Computed values

r2SCAN+rVV10 predicts that CuS₂Cl₆ in P1̄ has a volume of 23.7 Å³/atom.
r2SCAN+rVV10 predicts that RbPbTbCl6 in P-31c has a volume of 33.7 Å³/atom.
r2SCAN+rVV10 predicts that La3Se2S in I4/mmm has a volume of 27.1 Å³/atom.
r2SCAN+rVV10 gives CuP₁₅ in P1̄ a volume of 19.6 Å³/atom.
r2SCAN gives RhCeGe in Pnma a volume of 19.5 Å³/atom. As measured, it has a volume of 19.69 Å³/atom (diffraction).
r2SCAN gives Ac₂LiHS₃ in Immm a volume of 21.5 Å³/atom.
r2SCAN predicts that Al₂AgPd₂Sc in P3̄m1 has a volume of 16.4 Å³/atom.
r2SCAN predicts that CuPd₆Sb in P4/mmm has a volume of 15.2 Å³/atom.
r2SCAN predicts that ScAuGe in Pnma has a volume of 18.2 Å³/atom. In the lab, ScAuGe (P63mc) shows a volume of 18.34 Å³/atom (diffraction).
r2SCAN predicts that Cu₅IrY₆ in Cmmm has a volume of 20.6 Å³/atom.
r2SCAN gives HgCu₂SrBa₂O₆ in P4/mmm a volume of 16.5 Å³/atom.
r2SCAN gives PuMgS₂ in P3̄m1 a volume of 20.0 Å³/atom.
r2SCAN predicts that Al₄RuY in Pmma has a volume of 18.0 Å³/atom.
r2SCAN+rVV10 predicts that C₂₀H₁₃ClO₃ in P1̄ has a volume of 10.1 Å³/atom.
r2SCAN+rVV10 predicts that ordered Zr₀.₂₅Ti₀.₇₅Se₂ in R3̄m has a volume of 23.6 Å³/atom.
r2SCAN gives Zn₁₃Rh in C2/m a volume of 14.2 Å³/atom.
r2SCAN predicts that ordered Na₂Se₀.₅S₀.₅ in P4/mmm has a volume of 24.5 Å³/atom.
r2SCAN gives Ir₈Y₃Ca in R3m a volume of 17.8 Å³/atom.
r2SCAN+rVV10 gives PuRb₂Se₃ in C2/m a volume of 33.0 Å³/atom.
r2SCAN gives NiMo₁₂Si₃ in Pmmm a volume of 14.5 Å³/atom.
r2SCAN+rVV10 gives Sc₅AgSe₈ in F4̄3m a volume of 25.0 Å³/atom.
r2SCAN+U gives NpLaO₂Cl₂ in P4mm a volume of 19.2 Å³/atom.
r2SCAN gives ZrIrSn in P-62m a volume of 19.3 Å³/atom. Experiment gives ZrIrSn (P-62m) a volume of 18.88 Å³/atom (diffraction).
r2SCAN+rVV10 gives ThFeBr in P3̄m1 a volume of 26.3 Å³/atom.
r2SCAN+rVV10 predicts that C₁₀H₁₄N₈O₂ in P1̄ has a volume of 8.4 Å³/atom. Experiment gives it a volume of 9.13 Å³/atom (293 K, diffraction).
r2SCAN+rVV10 predicts that ScCeK₂S₄ in P2/m has a volume of 25.4 Å³/atom.
r2SCAN predicts that ZnAgCa₂F₈ in P1̄ has a volume of 13.1 Å³/atom.
r2SCAN+U gives CaNiFeO₉P₂ in Pnma a volume of 11.8 Å³/atom.
r2SCAN+U predicts that CoDy₂BaO₅ in Pnma has a volume of 13.8 Å³/atom. Experiment gives CoDy2BaO5 (Immm) a volume of 13.93 Å³/atom (diffraction).
r2SCAN predicts that AgF in Cmcm has a volume of 14.1 Å³/atom. Experiment gives AgF (Fm-3m) a volume of 14.89 Å³/atom (diffraction).
r2SCAN+rVV10 gives NpPd₂K₂Se₄ in C2/m a volume of 25.2 Å³/atom.
r2SCAN predicts that BaF in Fddd has a volume of 33.1 Å³/atom.